A sheet of TaMoSe4 in Cm (1 layer) was studied in DFT-PBEsol, where its work function equals 5.45 eV.
Within DFT-PBEsol, Sn_{Sb} (site 3 of 4) in a sheet of Sb4S3SeTe2 (1 out of 16) is found to have a largest spin moment on one atom of 0.106 μB.
Within HSE06@PBE, WSSe in P-6m2 is found to have a calculated widest gap near the Fermi level of 1.171 eV and a calculated gap between filled and empty levels of 1.171 eV. As measured, WSSe (P3m1) has an optical gap of 1.89 eV (film, 1 layer, 4 K, reflectance contrast and photoluminescence).
Neutral S_{Se} in a sheet of Ga2SeS (relative to the pure elements, supercell of 48 atoms) was studied in DFT (LDA) (remark: doubtful: it includes the strain energy of another functional's geometry), where its formation energy equals -0.34 eV.
The (010) face of Rh2O3(II)-type indium oxide (5.6 Å thick layer) was studied in MACE-MPA-0+D3(BJ) (machine-learned potential), where its surface energy equals 1.52 J/m².
Within HSE06@PBE, the (11-20) face of Li2HCl in R-3m (8.3 Å thick layer) is found to have an electron affinity of 1.42 eV.
The (110) face of TiMo in C2/m (6.9 Å thick layer) was studied in DFT-PBE, where its density of states within about 0.2 eV of the Fermi level equals 1.171 states/eV per atom.
copper thiochromite (CuCr2S4) in Fd-3m was studied in DFT-PBEsol, where its density of states within about 0.4 eV of the Fermi level equals 0.403 states/eV per atom, its spin polarisation near the Fermi level equals 79.70 % and its largest spin moment on one atom equals 2.627 μB.